crystal; space group; system; theory; remark; result; expt.
Ge5Te6; C2/m, No. 12; -; HSE; -; "computed least direct gap 0.68 eV; computed band gap with spin-orbit coupling 0.26 eV"; -
Ga5Ge; Cmmm, No. 65; -; Meep, on r2SCAN; -; "wire-grid extinction ratio at 193 nm 2.6 dB; wire-grid transmittance at 193 nm 25 %"; -
CrMoF6; R-3, No. 148; (11-20)-oriented surface; r2SCAN+U; -; surface energy 1.20 J/m²; -
ScCo2B2; I4/mmm, No. 139; -; r²SCAN; -; formation energy -0.56 eV per atom; -
Ga2GeTe; I-42d, No. 122; (211)-oriented surface; r²SCAN; -; surface energy 0.64 J/m²; -
MoFeB; Pnma, No. 62; -; r²SCAN; -; "density 8.57 g/cm³; energy above competing phases 44 meV/atom; cohesive energy 5.83 eV/atom; states at Fermi level 0.50 per eV per atom"; -
AlS; R3m; -; perturbation theory (r2SCAN); -; electronic permittivity, as AMSET was given it 5.1; -
Bi3GaO6; Cmc21, No. 36; (110)-oriented surface; r²SCAN; -; surface energy 0.37 J/m²; -
Mn2FeGa; Imm2, No. 44; -; r²SCAN; -; net magnetic moment 0.00 μB per atom; Mn2FeGa (tetragonal Heusler (D0_22-type), I4/mmm): saturation moment per atom = 0.1775 μB (5 K, magnetometry)
Ti5Ir3; P4/mmm, No. 123; -; r2SCAN, from the Fermi surface; -; mean plasma frequency 3.01 eV; -
Hf2TiO6; P42/mnm, No. 136; -; HSE; -; "computed least direct gap 4.41 eV; computed band gap with spin-orbit coupling 4.35 eV; density 7.84 g/cm³; energy above competing phases 52 meV/atom"; -
BaInGeH; P3m1, No. 156; -; r²SCAN; -; "lattice thermal conductivity along a at 300 K by the Boltzmann equation in r2SCAN 5.06 W/(m K); lattice thermal conductivity along b at 300 K by the Boltzmann equation in r2SCAN 5.06 W/(m K); lattice thermal conductivity along c at 300 K by the Boltzmann equation in r2SCAN 3.85 W/(m K); free path beyond which half of the heat is carried at 300 K by the Boltzmann equation in r2SCAN 29.0 nm; mean lattice thermal conductivity with one isotope of each element at 300 K by the Boltzmann equation in r2SCAN 4.73 W/(m K); share of the heat-carrying phonons' scattering that is by four-phonon collisions at 300 K by the Boltzmann equation in r2SCAN 8.4 %"; -
Si2BP; I-42d, No. 122; -; DD-RSH-CAM; -; computed band gap 0.91 eV; -
As4S3; Pnma, No. 62; -; CCSD(T) on pairs of molecules (with Hartree-Fock, MP2 and D4 for the rest); -; lattice energy by CCSD(T) 112.7 kJ/mol; -
Fe21O23; P1, No. 1; -; r2SCAN+U with the gap of HSE06, with independent particles; -; "film's extinction coefficient k at 365 nm 0.26; film's refractive index n at 365 nm 2.57"; -
Ba3MoN4; Pbca; -; r²SCAN; -; "free path beyond which half of the heat is carried at 300 K by the Boltzmann equation in r2SCAN 34.9 nm; share of the heat-carrying phonons' scattering that is by four-phonon collisions at 300 K by the Boltzmann equation in r2SCAN 7.6 %"; -
BaPt4As6; C2/c, No. 15; -; r²SCAN; -; volume 20.1 Å³ per atom; -
Dy4Ni2Hg5; P2/m, No. 10; -; Meep, on r2SCAN+rVV10; -; "wire-grid extinction ratio at 365 nm 22.4 dB; wire-grid transmittance at 365 nm 65 %"; -
Al2C; P63/mmc; -; r²SCAN; -; "density 2.78 g/cm³; energy above competing phases 101 meV/atom; cohesive energy 5.00 eV/atom"; -
NiTaO4; I41md, No. 109; gap: G0W0, wavelength: 365, period: 100, width: 30, height: 150; r2SCAN with the gap of VASP's G0W0 from r2SCAN, with independent particles; -; "film's refractive index n at 365 nm 2.61; film's extinction coefficient k at 365 nm 0.72"; -
AuBr2; C2/m, No. 12; -; r2SCAN+rVV10; -; volume 28.5 Å³ per atom; -
Y2O2(O2); C2/m, No. 12; -; r2SCAN's bands fitted to HSE06's (with spin-orbit coupling); -; band gap of the bands used, in HSE06 with spin-orbit coupling 5.73 eV; -
Ag5Te4; I4/m, No. 87; -; r2SCAN+rVV10; -; "density 8.14 g/cm³; energy above competing phases 60 meV/atom; cohesive energy 2.88 eV/atom; states at Fermi level 0.42 per eV per atom"; -
RaBaDy4O8; Pmc21, No. 26; -; PBE0; 4f moments left out; net magnetic moment 0.00 μB per atom; -
TlCuZrS3; Cmcm, No. 63; -; HSE06+D3; -; net magnetic moment 0.00 μB per atom; -
Ca4In2N; I41/amd, No. 141; -; r²SCAN; -; "product of λ and the phonons' mean square energy in r2SCAN 68 meV²; logarithmic mean energy of the phonons that couple in r2SCAN 12.5 meV"; -
Na3BS3; C2/c, No. 15; -; r²SCAN; -; formation energy -1.13 eV per atom; -
HgGa4As4Se; R3m, No. 160; (11-20)-oriented surface; r2SCAN+rVV10; -; surface energy 0.69 J/m²; -
PbMn4O8; C2/m, No. 12; -; r2SCAN+U; -; formation energy -1.81 eV per atom; -
ordered Hf0.5Zr2.5Zn2; P4mm, No. 99; -; r²SCAN; -; volume 19.4 Å³ per atom; -
Y3Cu2Ga3; Cmcm; -; r²SCAN; -; resistivity at 300 K 53.9 μΩ cm; -
MnP-type NiSi; Pnma; -; r²SCAN; -; resistivity at 300 K 9.1 μΩ cm; resistivity = 14 μΩ cm